Calculated properties

| Crystal | Symmetry | Case | Theory | Remark | Result | expt. |
|---|---|---|---|---|---|---|
| Mo2N3 | Cm, No. 8 | (010) slab, 12.8 Å film | HISS | - | valence band maximum below the vacuum level 4.37 eV | - |
| Ba2AuTe2F2 | P-4m2, No. 115 | I atom occupying a Te lattice site (I_Te), 1 in 8 | r2SCAN meta-GGA | - | density of states N(E) averaged over approximately E_F ± 0.4 eV 0.366 states/eV per atom | - |
| CsYSnCl6 | P312, No. 149 | - | DFT (PBEsol) | - | unit cell dimension a 7.175 Å; unit-cell edge length c 7.403 Å; mass per unit volume 2.784 g/cm3; avg. NN distance r_NN 2.742 Å; minimum distance between any two atoms 2.628 Å | - |
| ZnN6 | C2, No. 5 | C atom occupying a N lattice site (C_N) (site 6 of 8), 8.33% C | DFT-LDA | - | cell spin magnetic moment 1 μ_B; maximum local spin moment 0.419 μ_B | - |
| Ta2Si | I4/mcm | Zn substituting for Si, 1 in 8 | AM05 | doubtful: it includes the strain energy of another functional's geometry | ΔE_sub 1.65 eV | - |
| SZO | C2/c, No. 15 | - | HSE06 hybrid DFT | - | unit cell dimension a 11.17 Å; cell length b 10.00 Å; unit-cell edge length c 5.563 Å; mass per unit volume 4.859 g/cm3; avg. NN distance r_NN 2.099 Å; cell angle beta (conventional cell) 94.14 deg | SrZrO3 (Pnma): density = 5.48 g/cm³ |
| copper indium telluride | Pmn2_1, No. 31 | (100) slab, 8.8 Å film | HSE06 hybrid DFT | - | calculated minimum direct energy gap 1.318 eV | bulk CuInTe2 (I-42d): band gap = 0.95 eV |
| Cr3Au5 | Cmmm, No. 65 | - | HSE06 hybrid DFT | not the ground state | formation energy -0.08 eV atom⁻¹ | - |